DFT results

We ran HSE12s on a sheet of WTiSeS3 (remark: doubtful) and found that its work function is 6.17 eV.

When Ti₄InSiC₂ (space group P-6m2) is calculated with PBEsol, the DOS within ~0.2 eV of E_F is 0.396 states/eV per atom, the G_H is 115.0 GPa, the Hill-averaged Young's modulus is 276.9 GPa, the elastic tensor component C11 is 309.6 GPa, the elastic tensor component C12 is 77.86 GPa and the elastic tensor component C13 is 82.53 GPa.

We ran EAM (force field) on TiTa₃Co₇Cu (space group P3m1) and found that its elastic tensor component C44 is 48.91 GPa, its Poisson's ratio from the Hill-averaged bulk and shear moduli is 0.346, its polycrystalline longitudinal sound velocity is 4.812 km/s, its aggregate shear-wave velocity V_S is 2.334 km/s and its Debye temperature from elastic constants is 331.6 K.

When C₁₈H₄Cl₄P₄S₄ (space group P-1) is calculated with r2SCAN+D3(BJ) (remark: doubtful: the cells may differ in a second way, such as a distortion that only some of them made, so their differences needn't come from the stated change), the average electron effective mass is 3.12 m_0.

When SbAlCl6 (space group C2/m) (-0.5% biaxial strain in the (010) plane) is calculated with HSE06+D3, the calculated bandgap energy is 4.55 eV.

We ran r2SCAN+rVV10 on MoTi₃S₄Se₄ (space group P3m1) and found that its cell volume per atom is 20.6 Å3/atom.

When RuCo₂NiPtAl₅ (space group Amm2) is calculated with SOGGA (remark: doubtful: it includes the strain energy of another functional's geometry), the ΔH_f is -0.69 eV/atom.

When Rh₂CoRuAl₄ (space group R-3m) is calculated with PET-OMat-S (machine-learned potential), the bulk modulus K is 188 GPa.

When VSCl (space group C2/m) (-2.4% uniaxial strain along [010]) is calculated with rev-vdW-DF2, the strain energy per atom is 4.145 meV/atom and the uniaxial stress (tension positive) is -2.622 GPa.

We ran PET-MAD-S 1.6 (machine-learned potential) on TaNb₃As₂Bi₂ (space group Cm) and found that its bulk modulus K is 134 GPa.

We ran LDA on Ni₂In (space group Fd-3m) (remark: doubtful: it includes the strain energy of another functional's geometry) and found that its ΔH_f is -0.01 eV/atom.

We ran SevenNet-l3i5+D3(BJ) (machine-learned potential) on SeO₂ (space group P2₁) (remark: doubtful: it relaxed to a cell whose proportions differ from the given one's by over 8%) and found that its ΔH_f is -0.71 eV/atom. As measured, SeO2 (P42/mbc) has a formation enthalpy of -53.9 kcal/mol (crystalline, rotating bomb calorimetry).

We ran rVV10 on C₆H₆F₈O₆ (space group C2/c) (at 2 GPa) and found that its lattice parameter a is 19.51 angstrom, its b is 5.005 angstrom, its c is 10.28 angstrom, its calculated density is 2.257 g/cm3, its mean nearest-neighbour (NN) spacing is 1.239 angstrom and its shortest C–X distance (X in the first shell) is 1.252 angstrom. When C6H6F8O6 (C2/c) is measured, a = 21.793, b = 5.254, c = 10.807 Å (single crystal, 293 K, single-crystal diffraction, on the paper's own axes).

When Al₂NP (space group Cm) is calculated with PET-OMat-S (machine-learned potential), the lowest zone-centre optic mode frequency (negative when imaginary) is 98.50 cm^-1.

We ran CHGNet 0.3.0+D3(BJ) (machine-learned potential) on C₂H₂N₂S₂ (space group Pbca) (at 3 GPa) (remark: without LO-TO splitting) and found that its top zone-centre optical mode is 2964 cm^-1.

We ran PBEsol on PtAuPb₂ (space group P-3m1) (remark: without LO-TO splitting) and found that its top zone-centre optical mode is 168 cm^-1.

We ran GW (G0W0@r2SCAN) on GeH₃BCl₅NSi (space group P2₁/m) (at 1 GPa) and found that its calculated bandgap energy is 7.57 eV.

When Au₇Cu (space group Fmmm) is calculated with vdW-DF2, the cell volume per atom is 19.6 Å3/atom.

We ran r²SCAN on CrRhNi₂ (space group F222) (+2.4% biaxial strain in the (001) plane, other dimensions held) and found that its DOS within ~0.4 eV of E_F is 1.175 states/eV per atom, its electron spin polarization in an energy window around E_F is -21.53 %, its highest spin magnetic moment among all atomic sites is 2.993 μ_B and its mean in-plane normal stress in the tension-positive convention is 8.637 GPa.

When TiVMn₂S₈ (space group P-1) is calculated with HSE06, the DOS within ~0.4 eV of E_F is 0.089 states/eV per atom, the electron spin polarization in an energy window around E_F is 85.77 % and the highest spin magnetic moment among all atomic sites is 3.398 μ_B.

When Zr₅Te₄ (space group I4/m) is calculated with r²SCAN, the lattice parameter a is 10.86 angstrom, the c is 3.881 angstrom, the calculated density is 7.012 g/cm3, the mean nearest-neighbour (NN) spacing is 2.953 angstrom, the shortest Te–X distance (X in the first shell) is 2.936 angstrom and the longest Te bond length in the first coordination shell is 3.092 angstrom. In experiments on it, a = 10.766, c = 3.842 Å (293 K, diffraction).

We ran HSE06 on Hf₃Zr₃PdSb₂ (space group P-62m) and found that its calculated bandgap energy is 0.00 eV.

We ran HISS on NiAgPd₂In₂ (space group P3m1) and found that its cell volume per atom is 16.2 Å3/atom.

When FePt₅ (space group P4/mmm) (spins up-up-down) is calculated with r²SCAN, the calculated bandgap energy is 0.00 eV.

We ran r²SCAN on Mn₅FeAu₂N₂ (space group I4/mmm) and found that its cell volume per atom is 12.8 Å3/atom.

When C₉H₅N (space group P-1) is calculated with r2SCAN+D4 (remark: doubtful), the average electron effective mass is 2.12 m_0.

When Fe₅CoNi₂ (space group I4/mmm) is calculated with r²SCAN (remark: doubtful: it includes the strain energy of another functional's geometry), the ΔH_f is -0.03 eV/atom.

When Cs₂U₂O₇ (space group C2/m) (+2.25% biaxial strain in the (001) plane, other dimensions held) is calculated with r2SCAN+D3(BJ), the strain energy per atom is 13.20 meV/atom and the mean in-plane normal stress in the tension-positive convention is 4.451 GPa.

When TaTiCo₆ (space group Pmm2) (+2% biaxial strain in the (001) plane) is calculated with r²SCAN (remark: doubtful), the calculated bandgap energy is 0.00 eV.

When CaLiAs (space group P-6m2) is calculated with r²SCAN, the ΔH_f is -1.08 eV/atom.

We ran r2SCAN+D3(BJ) on C₄H₈N₁₀O₈ (space group P-1) (at 2 GPa) and found that its lowest zone-centre optic mode frequency (negative when imaginary) is 65.31 cm^-1.

When Ca2AlCrF10 (space group P-1) is calculated with N12, the net spin moment is 0.21 μ_B/atom.